{"formula": "CaRhO3", "sg": "R-3", "xc": "r2SCAN", "incompressibility [GPa]": 148}
{"formula": "Ac2CuGa3", "sg": "P6/mmm", "xc": "r2SCAN", "incompressibility [GPa]": 63}
{"formula": "BaRh4Al4", "sg": "P4/nmm", "xc": "r2SCAN+rVV10", "incompressibility [GPa]": 60}
{"formula": "Ba2Ru2Cu4P5", "sg": "I4/mmm", "xc": "r2SCAN", "incompressibility [GPa]": 88}
{"formula": "AlTeI", "sg": "Pnma", "xc": "r2SCAN", "incompressibility [GPa]": 12}
{"formula": "Sr2Ni2GeP", "sg": "Aem2", "xc": "r2SCAN", "incompressibility [GPa]": 72}
{"formula": "ordered Mg0.5Cd0.5Te", "sg": "I-42d", "xc": "r2SCAN", "incompressibility [GPa]": 39}
{"formula": "Fe2CoAs", "sg": "F-43m", "xc": "r2SCAN", "incompressibility [GPa]": 197}
{"formula": "Ta3ZnN", "sg": "Cmcm", "xc": "r2SCAN", "incompressibility [GPa]": 244}
{"formula": "LiCaH3", "sg": "P63/mmc", "xc": "r2SCAN+rVV10", "incompressibility [GPa]": 39}
{"formula": "Hg2Pt3S8", "sg": "R-3m", "xc": "r2SCAN", "incompressibility [GPa]": 44}
{"formula": "NaCrV4O12", "sg": "P-1", "xc": "r2SCAN+U", "incompressibility [GPa]": 75}
{"formula": "MnCoGe2", "sg": "P21", "xc": "r2SCAN", "incompressibility [GPa]": 118}
{"formula": "Mn2FeRh4Sb", "sg": "I4/mmm", "xc": "r2SCAN", "incompressibility [GPa]": 186}
{"formula": "GdSnI8O23Cl", "sg": "P1", "xc": "r2SCAN+rVV10", "incompressibility [GPa]": 39}
{"formula": "CdTa3S6", "sg": "P6322", "xc": "r2SCAN", "incompressibility [GPa]": 75}
{"formula": "La7BiO12", "sg": "Pa-3", "xc": "r2SCAN+rVV10", "incompressibility [GPa]": 122}
{"formula": "Cu5O5N", "sg": "P-1", "xc": "r2SCAN+U+rVV10", "incompressibility [GPa]": 61}
{"formula": "CsRbWMo2Tc3Sb3Se3", "sg": "P21/m", "xc": "r2SCAN+rVV10", "incompressibility [GPa]": 33}
{"formula": "WC-type VN", "xc": "r2SCAN", "incompressibility [GPa]": 358, "observed": "VN (Fm-3m): bulk modulus = 267.7 GPa (film, from elastic constants measured by line-focus acoustic microscopy)"}
{"formula": "NdMg2Ni", "sg": "Cmcm", "xc": "r2SCAN", "incompressibility [GPa]": 57}
{"formula": "Rb4Sc14Se14S7", "sg": "C2/m", "xc": "r2SCAN", "incompressibility [GPa]": 42}
{"formula": "SnPBr", "sg": "I41/a", "xc": "r2SCAN+rVV10", "incompressibility [GPa]": 18}
{"formula": "NaYZr2N4", "sg": "R-3m", "xc": "PBEsol", "incompressibility [GPa]": 141}